{"compound": "TiPt2S5Se", "space_group": "No. 156", "method": "PBEsol+DMFT", "computed E_g [eV]": 0.00}
{"compound": "magnesite (MgCO3)", "space_group": "R-3c", "method": "PBEsol", "Voigt–Reuss–Hill shear modulus [GPa]": 67.30, "Young's modulus E in the Hill approximation [GPa]": 168.6, "single-crystal elastic constant C11 [GPa]": 257.7, "single-crystal elastic constant C12 [GPa]": 76.41, "single-crystal elastic constant C13 [GPa]": 60.73, "experiment": "shear modulus = 68 GPa (magnesite), Young's modulus = 169.7 GPa (magnesite), C11 = 259 GPa (ultrasonic), C12 = 76 GPa (Brillouin scattering), C13 = 58.8 GPa (magnesite)"}
{"compound": "zinc blende cadmium selenide", "system": "(111) biaxial strain, ε = -1.5%", "method": "r2SCAN", "E_strained − E_unstrained [meV per atom]": 3.867, "direction-averaged in-plane stress σ_ip (positive for tension) [GPa]": -1.305}
{"compound": "In5Sn", "space_group": "No. 5", "method": "HSE06", "computed E_g [eV]": 0.00}
{"compound": "Ti4MoV3C4", "space_group": "No. 160", "method": "SG4", "ΔH_f [eV per atom]": -0.52}
{"compound": "Tb2Mn3CoSi4", "space_group": "No. 21", "method": "PBEsol", "volume per atom [Å³ per atom]": 14.8}
{"compound": "PtGeTe", "space_group": "No. 31", "method": "PET-MAD-S 1.6 (machine-learned potential)", "min. optical phonon freq. at Γ (imag. as negative) [cm-1]": 81.54}
{"compound": "InAl2NP2", "space_group": "No. 44", "system": "pressurized to 8 GPa", "method": "r2SCAN", "volume per atom [Å³ per atom]": 17.1}